Calculated properties

Compound & Space group & System & Method & Remark & Result & observed \\
\hline
TaCo5Al4 & P4/mmm & - & DFT-PBEsol & - & DOS within ~0.2 eV of E$_{F}$ 0.414 states/eV per atom & - \\
InAl3As2Sb2 & P3m1 & - & PET-MAD-S 1.6 (machine-learned potential) & - & C44 24.92 GPa; ν$_{VRH}$ 0.282; H$_{V}$ (empirical estimate) 4.401 GPa; aggregate compressional wave velocity V$_{P}$ 4.632 km/s; v$_{t}$ (polycrystal) 2.554 km/s; Θ$_{D}$ (elastic) 281.2 K & - \\
wurtz-stannite Ag2HgGeS4 & Pmn21 & - & MACE-MPA-0 (machine-learned potential) & - & lowest optical phonon frequency at Γ (imaginary shown as negative) 25.47 cm-1 & - \\
Mg$_{3}$NbIr$_{4}$ & I4/mmm, #139 & - & DFT-PBEsol & - & DOS within ~0.4 eV of E$_{F}$ 0.264 states/eV per atom; E − E(P4/mmm ordering) 22.33 meV atom⁻¹ & - \\
CsAlSe$_{2}$ & C2/c, #15 & - & SevenNet-l3i5 (machine-learned potential) & - & formation energy -1.22 eV atom⁻¹ & - \\
HfZrMoSe$_{6}$ & P312, #149 & - & OFR2 & - & DOS within ~0.2 eV of E$_{F}$ 0.414 states/eV per atom; electron spin polarization in an energy window around E$_{F}$ 88.39 %; maximum site-projected spin moment 1.621 μB & - \\
Ge$_{7}$Si & P$\bar{4}$m2, #115 & (001) biaxial strain, ε$_{∥}$ = -2.4%, ε$_{⊥}$ = 0 & GW (G0W0 from PBE) & - & calculated bandgap 0.71 eV & - \\
HfNbSnS$_{6}$ & Cm, #8 & - & rev-vdW-DF2 & - & density ρ 4.980 g/cm3; average distance from each atom to its closest neighbor 2.506 Å; unit-cell parameter a 13.18 Å; cell length b 3.542 Å; c-axis lattice parameter 8.566 Å; β angle of the conventional unit cell 103.7 degrees & - \\
YSc2Si4 & Immm & - & rev-vdW-DF2 & doubtful: it includes the strain energy of another functional's geometry & formation energy -0.76 eV atom⁻¹ & - \\
Ni$_{5}$CuGa$_{4}$ & P4/mmm, #123 & - & DFT-PBEsol & - & DOS within ~0.2 eV of E$_{F}$ 0.500 states/eV per atom & - \\
TaTiW4 & C2/m & +1.6% uniaxial strain along [010], other dimensions held & DFT-r2SCAN & - & average distance from each atom to its closest neighbor 2.743 Å; shortest Ti nearest-neighbour distance 2.805 Å; longest Ti bond length in the first coordination shell 2.812 Å & - \\
InGaPAs & Pmm2, #25 & +0.8% (001) biaxial strain & DFT-HSE06 & - & atomic volume 24.4 Å³ per atom & - \\
rubidium perrhenate & I4$_{1}$/a, #88 & +1% (100) biaxial strain & evGW@r²SCAN & - & calculated bandgap 8.41 eV & - \\
LiAgPb$_{2}$S$_{3}$ & Cm, #8 & - & DFT-PBEsol & - & bulk modulus B$_{0}$ 31 GPa & - \\
B$_{3}$AlN$_{3}$Sb & Pm, #6 & - & PET-MAD-S 1.6 (machine-learned potential) & - & atomic volume 11.9 Å³ per atom & - \\
Hf$_{3}$Ti$_{2}$C$_{2}$N$_{3}$ & R3m, #160 & - & DFT-HSE06 & doubtful: it includes the strain energy of another functional's geometry & formation energy -1.51 eV atom⁻¹ & - \\
La$_{2}$ScGaO$_{6}$ & C2/m, #12 & - & SevenNet-l3i5 (machine-learned potential) & - & atomic volume 12.8 Å³ per atom & - \\
ZrGaCd2 & I4/mmm & - & DFT-r2SCAN & - & formation energy -0.16 eV atom⁻¹ & - \\
Ca$_{5}$S$_{4}$Se & C2/m, #12 & - & r²SCAN+rVV10 & doubtful: it includes the strain energy of another functional's geometry & formation energy -2.48 eV atom⁻¹ & - \\
Ba$_{2}$MnO$_{3}$ & P$\bar{3}$m1, #164 & P = 4 GPa & DFT-r2SCAN & - & atomic volume 16.5 Å³ per atom & Ba2MnO3 (Cc) at ambient pressure: volume = 17.88 Å³/atom (diffraction) \\
Pb2FeNbO6 & Fm-3m & - & LAK & not the ground state & maximum site-projected spin moment 4.175 μB & PbFe0.5Nb0.5O3 (alloy, rhombohedral perovskite, R3): ordered moment = 0.8 μB (polycrystal, for Fe, 77 K, neutron diffraction) \\
Mn$_{2}$Al$_{2}$Si & P$\bar{3}$m1, #164 & - & DFT-r2SCAN & - & atomic volume 14.5 Å³ per atom & - \\
LaHfSbO$_{6}$ & P312, #149 & +1% (11$\bar{2}$0) biaxial strain & DFT-PBEsol & - & lowest photon energy hν with α ≥ 10 μm⁻¹ 4.215 eV; spectral reflectance at 589 nm 13.18 %; optical constant n at 589 nm 2.140; extinction coefficient κ (λ = 589 nm) 0.000; optical constant n at 193 nm 2.685; extinction coefficient κ (λ = 193 nm) 0.737 & - \\
Mn$_{5}$Ni & P$\bar{6}$2m, #189 & - & DFT-PBEsol & - & C33 567.2 GPa; C44 134.0 GPa; ν$_{VRH}$ 0.310; aggregate compressional wave velocity V$_{P}$ 7.304 km/s; v$_{t}$ (polycrystal) 3.834 km/s; Θ$_{D}$ (elastic) 587.4 K & - \\
2H-VS2 & P63/mmc & - & rev-vdW-DF2 & - & net magnetization 0.25 Bohr magnetons per atom & - \\
cubic SrVO$_{3}$ & - & - & DFT (LDA) & doubtful & atomic volume 10.8 Å³ per atom & volume = 11.33 Å³/atom (diffraction) \\
Lu4Co2Sn5 & C2/m & - & DFT-HSE06 & doubtful: it includes the strain energy of another functional's geometry & formation energy -0.46 eV atom⁻¹ & - \\
Yb$_{2}$Eu$_{2}$Bi$_{2}$O & I4/mmm, #139 & +4.5% (001) biaxial strain & DFT-PBEsol & - & unit-cell parameter a 4.871 Å; c-axis lattice parameter 16.18 Å; density ρ 9.377 g/cm3; average distance from each atom to its closest neighbor 2.717 Å; shortest Bi nearest-neighbour distance 3.282 Å; longest Bi bond length in the first coordination shell 3.465 Å & - \\
InGa$_{5}$P$_{2}$Sb$_{4}$ & P3m1, #156 & -0.75% (0001) biaxial strain & DFT-r2SCAN & - & unit-cell parameter a 4.181 Å; c-axis lattice parameter 21.05 Å; density ρ 5.276 g/cm3; average distance from each atom to its closest neighbor 2.532 Å; shortest P nearest-neighbour distance 2.370 Å; longest P bond length in the first coordination shell 2.512 Å & - \\
MnNi$_{3}$Al$_{2}$ & P4/mmm, #123 & - & SCAN & - & DOS within ~0.2 eV of E$_{F}$ 0.503 states/eV per atom; electron spin polarization in an energy window around E$_{F}$ -29.26 %; maximum site-projected spin moment 3.639 μB & - \\
sulphur & P3$_{2}$21, #154 & (11$\bar{2}$0) biaxial strain, ε$_{∥}$ = +4.5%, ε$_{⊥}$ = 0 & rev-vdW-DF2 & doubtful: it relaxed to a cell whose proportions differ from the given one's by over 8% & direction-averaged hole mass m$_{h}$ (harmonic mean) 1.377 mₑ; E$_{strain}$ 21.41 meV atom⁻¹; average in-plane stress (tensile positive) 2.972 GPa & - \\
GeSi$_{5}$ & P2/c, #13 & +3% (001) biaxial strain & GFN1-xTB (tight binding) & - & E$_{strain}$ 14.82 meV atom⁻¹; average in-plane stress (tensile positive) 3.387 GPa & - \\